First-principles data

## YRhTl5 (space group P4/mmm)
r²SCAN results
bulk modulus: 65 GPa

## K₂VO₂(AsO₄) (space group Pmc2₁, No. 26)
r²SCAN results
bulk modulus: 33 GPa

## potassium tetrafluoroindate (KInF₄) (space group Cmcm, No. 63)
r²SCAN results
bulk modulus: 42 GPa

## Lu₂NiPt (space group Amm2, No. 38)
r²SCAN results
bulk modulus: 108 GPa

## boric oxide (B₂O₃) (space group C2, No. 5)
r2SCAN+rVV10 results
bulk modulus: 53 GPa
lab value: B2O3 (Cmc21): bulk modulus 169 GPa (powder, synchrotron X-ray diffraction in a diamond anvil cell)

## Ce₂AsO₂ (space group P6₃/mmc, No. 194)
r²SCAN results
bulk modulus: 112 GPa

## AuVS₂ (space group P6₃/mmc, No. 194)
r²SCAN results
bulk modulus: 85 GPa

## EuRuIrAs₂ (space group I-4m2, No. 119)
r²SCAN results
bulk modulus: 92 GPa

## Ti₄Ta₅Ru₉ (space group P-3m1, No. 164)
GGA-PBE results
bulk modulus: 238 GPa

## Ca₂MnTiO₆ (space group P2₁/c, No. 14)
r2SCAN+U results
bulk modulus: 194 GPa

## ThOs2Ge2 (space group P4/nmm)
r²SCAN results
bulk modulus: 188 GPa

## RbTlPbS2 (space group P21/m)
r2SCAN+rVV10 results
bulk modulus: 26 GPa

## ThCr2Si2-type BaZn₂As₂
r²SCAN results
bulk modulus: 55 GPa

## Y₃Ni₂CuGa₃ (space group P-62m, No. 189)
r²SCAN results
bulk modulus: 98 GPa

## GdNiC₂ (space group Amm2, No. 38)
r²SCAN results
bulk modulus: 162 GPa

## Hg2SnSe4 (space group Pc)
r2SCAN+rVV10 results
bulk modulus: 34 GPa